Calculated properties

1. GaB₂As₂Sb (P3m1, no. 156): HSE06 theoretical band-gap energy 1.00 eV
2. SrY2O4 (Pnma): r2SCAN a-axis length 10.07 Å, b lattice parameter 3.410 Å, c 11.92 Å, ρ 5.345 g/cc, ⟨d_NN⟩ 2.301 Å, average distance from Y to its 6 nearest neighbors 2.290 Å; vs experiment: a = 10.08, b = 3.4, c = 11.91 Å (diffraction, on the paper's own axes), density 5.28 g/cm³ (ceramic, 298 K, bulk density of sintered sample, 98.8% dense)
3. W-Ru-Ni compound WRu₂Ni (P4/mmm, no. 123): r²SCAN+rVV10 volume 13.2 Å3/atom
4. In3Te4 (R-3m), +0.5% biaxial strain in the (0001) plane: HSE06+D3(BJ) density of states within about 0.2 eV of the Fermi energy 0.175 states/eV per atom, ΔE vs. the undeformed cell 0.402 meV atom⁻¹, direction-averaged in-plane stress σ_ip (positive for tension) 0.454 GPa
5. K₂OsO₂BrCl₃ (Fmm2, no. 42): LDA (remark: doubtful) m_h* (harmonic average over directions) 1.732 m_e
6. Si₂S₃O (C2, no. 5), +3% equibiaxial strain in (010): r2SCAN (remark: without LO-TO splitting) highest Γ-point phonon frequency 945 cm⁻¹
7. CaAlBiO (calcium aluminum bismuth oxide) (P6₃mc, no. 186): PBEsol bulk modulus B_0 51 GPa
8. Zn3AgCu2 (P4/mmm): r2SCAN density of states within about 0.2 eV of the Fermi energy 0.237 states/eV per atom, Drude plasma energy ħω_p averaged over directions 9.224 eV, basal-plane Drude plasma energy ħω_p 9.374 eV, bulk resistivity × MFP, directional mean 7.855 10⁻¹⁶ Ω m², resistivity–mean free path product in the basal plane 7.406 10⁻¹⁶ Ω m², ρλ product along [001] 8.939 10⁻¹⁶ Ω m²